Simulation summary

When a neutral Bi vacancy in BaBiBS4 in C2/m is calculated with r2SCAN+rVV10, the change in total supercell magnetisation on introducing a vacancy is 1 μ_B.

When intermetallic NbPt₃ in I4/mmm is calculated with DFT-r2SCAN, the atomic volume is 16 Å^3/atom. As measured, NbPt3 (P21/m) has a volume of 15.35 Å³/atom (diffraction).

We ran DFT-HSE06 on gallium aluminum antimonide (GaAlSb₂) in R3m and found that its calculated band gap is 1.0 eV.

When Cs2TiAs2O8 in Pnma is calculated with DFT-r2SCAN, the crystallographic density D_x is 3.79 g cm⁻³, the formation energy ΔE_cp relative to the most competing phases is 25 meV atom⁻¹ and the cohesive energy E_c is 4.71 eV atom⁻¹.

When the (1 0 2̄) surface of manganese gallium fluoride (MnGaF₅) in C2/c is calculated with DFT-r2SCAN, the γ_surf is 0.5 J/m2.

We ran r2SCANh on Ag₂HfO₈P₂ in P3̄ (non-spin-polarized) and found that its calculated E_g^dir is 3.74 eV and its crystallographic density D_x is 5.17 g cm⁻³.

We ran r2SCAN+rVV10 on strontium tin antimonide (SrSn₃Sb₄) in Pnma and found that its total magnetic moment per atom is 0.0 μB/atom.

We ran r2SCAN+U on titanium tin oxide (TiSnO₄) in P4̄2₁m and found that its bulk modulus B_0 is 220 GPa.

We ran r2SCAN+rVV10 on an intermetallic LaSc₄Au₅(1 1 0) slab in P4/mmm and found that its vacuum work function is 3.5 eV.

We ran DFT-HSE06 on silver copper zirconium telluride (AgCuZrTe₃) in C2/m and found that its calculated E_g^dir is 0.82 eV and its calculated E_g (with SOC) is 0.53 eV.

We ran DFT-r2SCAN on an intermetallic RhPt₂(0 1 5) slab in Immm and found that its γ_surf is 2.0 J/m2.

When palladium germanide (Pd₈Ge₃) in P3̄ is calculated with DFT-r2SCAN, the average formation energy E_f for a vacancy set is 0.71 eV.

We ran DFT-r2SCAN on LaAuSb2 in P4/nmm and found that its crystallographic density D_x is 9.07 g cm⁻³, its cohesive energy E_c is 3.98 eV atom⁻¹ and its electronic DOS g(E_F) is 0.24 per eV per atom.

We ran DFT-HSE06 on foordite (tin niobate) and found that its calculated E_g^dir is 2.63 eV and its calculated E_g (with SOC) is 2.50 eV. Measurements on it find an optical gap of 2.3 eV (powder, diffuse reflectance).

We ran DFT-r2SCAN on an intermetallic Hf₃Co₈Cu(022̄1) slab in R3m and found that its γ_surf is 2.5 J/m2.

We ran DFT-r2SCAN on praseodymium gallium garnet (Ga₅O₁₂Pr₃) and found that its crystallographic density D_x is 6.41 g cm⁻³ and its formation energy ΔE_cp relative to the most competing phases is -16 meV atom⁻¹. Experimentally, Ga5O12Pr3 (Ia-3d) has a density of 6.4 g/cm³ (garnet).

We ran r2SCAN+rVV10 on a sodium hexafluoroarsenate(011̄2) slab in R3̄ and found that its depth of the conduction band minimum below the vacuum level in semilocal DFT is 3.73 eV and its E_vac − E_VBM (semilocal DFT) is 10.39 eV.

We ran r2SCANh on mercury zinc tin sulfide (Hg₇Zn₂₄SnS₃₂) in Cm and found that its heat of formation is -0.8 eV atom⁻¹.

When hafnium tantalum germanide (HfTaGe) in I4/mmm is calculated with r2SCAN+rVV10, the surface energy weighted by Wulff facet area fractions is 2.40 J/m2, the flatness of the minimum-surface-energy crystal shape is 1.08, the particle elongation (Gibbs–Wulff construction) is 1, the equilibrium morphology sphericity is 0.94 and the formation energy at a particle size of 5 nm is -0.306 eV atom⁻¹.

We ran r2SCAN+rVV10 on AlF₂H in C2/c and found that its shear elastic modulus is 59 GPa and its elastic modulus is 125 GPa.

We ran DFT-r2SCAN on C₂CdO₆Zn in R3̄ and found that its shear elastic modulus is 46 GPa and its elastic modulus is 122 GPa.

We ran r2SCAN+rVV10 on a Br₄NaSb(0 1 0) slab in P2/c and found that its γ_surf is 0.1 J/m2.

When the (1 0 1̄) surface of sodium mercury germanide (NaHgGe) in P2₁/c is calculated with DFT-r2SCAN, the vacuum work function is 3.6 eV.

We ran r2SCAN+rVV10 on ZrTi3N4 in Pm-3m and found that its atomic volume is 10 Å^3/atom.

We ran DFT-r2SCAN on Mn2RuSi in I-4m2 and found that its maximum local magnetic moment is 3.38 μ_B, its magnetisation μ_0M is 0.00 T, its magnitude of the spin polarization at the Fermi level is 81 % and its FM stabilisation energy against the most favourable competing order is -239 meV per magnetic atom.

When Tl3TaSe4 in I-43m is calculated with DFT-r2SCAN, the CB to CB+1 separation ΔE at the CBM k-point is 0.14 eV, the minimum energy spacing between the highest and second-highest valence bands near the band edge is 0.00 eV, the minimum eigenvalue of the hole effective-mass tensor is 0.95 m_0, the maximum eigenvalue of the hole effective-mass tensor is 0.95 m_0, the splitting between the spin-up and spin-down valence band maxima is 0.00 eV and the energy separation between the highest and second-highest valence bands at the VBM k-point is 0.32 eV.

When a He interstitial defect in scandium rhodium oxide (Sc₃RhO) in Cmcm is calculated with DFT-r2SCAN, the net cell magnetic moment change ΔM for one added He atom is 0.00 μ_B.

We ran r2SCAN+rVV10 on manganese nitrate in Pa3̄ and found that its heat of formation is -0.7 eV atom⁻¹. When Mn(NO3)2 (orthorhombic) is measured, the formation enthalpy is -576.3 kJ/mol.

When MnFeSiO4 in Pnma is calculated with r2SCAN+U, the calculated E_g^dir is 2.66 eV.

We ran DFT-r2SCAN on the (001) surface of CaIr2GaGe in I4mm (remark: on the first side of (001), next to Ca, Ga and Ir) and found that its r2SCAN E_act for surface dissociation of N₂ (gas-phase initial state) is 4.08 eV, its dissociation barrier of adsorbed N₂ (r2SCAN) is 4.33 eV, its transition-state (TS) energy for N₂ splitting at the r2SCAN level is 4.078 eV and its r2SCAN energy of N₂ fragments coadsorbed on neighboring sites is 2.63 eV.

When an intermetallic Li₈Hg(1 0 0) slab in I4/mmm is calculated with DFT-r2SCAN, the γ_surf is 0.6 J/m2.

We ran DFT-r2SCAN on the (001) surface of Hf8C2O in C2/m and found that its γ_surf is 1.8 J/m2.